| Crystal | Space group | Theory | Computed band gap E$_{g}$ [eV] | measured |
|---|---|---|---|---|
| Na$_{8}$CdPdSc$_{4}$O$_{12}$ | P$\bar{1}$ | DFT-HSE06 | 3.72 | - |
| BaPb$_{14}$Ti$_{16}$SnO$_{48}$ | Pmm2 | DFT-HSE06 | 2.56 | - |
| SrCaTa2Nb2O12 | P2/c | r2SCANh | 5.09 | - |
| Ra$_{4}$ZrTi$_{2}$SnO$_{12}$ | R3m | DFT-HSE06 | 4.01 | - |
| BaCaFeN$_{2}$ | C2/m | DFT-r2SCAN | 0.98 | - |
| wurtzite magnesium sulfide | P6$_{3}$mc | DD-r2SCANH | 5.74 | - |
| RbBaYWO6 | F-43m | DFT-r2SCAN | 2.95 | - |
| ordered Ba$_{2.5}$Sr$_{0.5}$TeO$_{6}$ | I4$_{1}$/a | r2SCAN+rVV10 | 4.16 | - |
| BeSiP2 | I-42d | r2SCAN+rVV10 | 1.41 | - |
| Mg2Sb3(BF4)4F9 | P1 | DD-r2SCANH with spin-orbit coupling | 8.51 | - |
| NaCuS$_{2}$ | C2/m | DFT-HSE06 | 0.00 | - |
| A15 Ta$_{3}$Ge | - | DFT-r2SCAN | 0.00 | band gap 0 eV (A15 (Cr3Si type), a metal, no gap) |
| 1T-zirconium diselenide | P$\bar{3}$m1 | DD-r2SCANH with spin-orbit coupling | 0.75 | band gap 1.2 eV (1T) |
| hafnium dichloride | P6$_{3}$/mmc | DFT-HSE06 | 1.42 | - |
| LiInS2 | Pna21 | DFT-r2SCAN | 2.76 | band gap 3.57 eV (298 K) |
| GeSe | Cmcm | evGW0 | 0.77 | GeSe (Pnma): band gap 1.08 eV (powder, optical reflectance) |